DFT results

Task: estimate the HLE17 result for orthorhombic CsSc(SeO3)2 [Pnma] (at the r²SCAN equilibrium geometry).
Answer: theoretical smallest valence-to-conduction band separation at the same k-point 4.59 eV
Experiment gives it an optical gap of 5.2 eV (298 K, UV-vis diffuse reflectance).

Task: estimate the HSE06 result for marcasite-type OsSb2 (at the r²SCAN equilibrium geometry).
Answer: theoretical smallest valence-to-conduction band separation at the same k-point 1.44 eV

Q: What does BEEF-vdW give for monoclinic CdP4 [P2_1/c]?
A: The theoretical smallest valence-to-conduction band separation at the same k-point is 0.84 eV.
In experiments on it, the band gap is 1.0 eV (monoclinic).

Q: What does QSGW give for tetragonal ordered In0.5Al0.5P [I-42d] (at the r²SCAN equilibrium geometry)?
A: The theoretical smallest valence-to-conduction band separation at the same k-point is 2.80 eV.
Experiment gives In0.5Al0.5P (alloy, F-43m) a smallest direct gap of 2.61 eV (film, 6e+17 carriers per cm³, p-type cladding layer in laser structure, photoreflectance).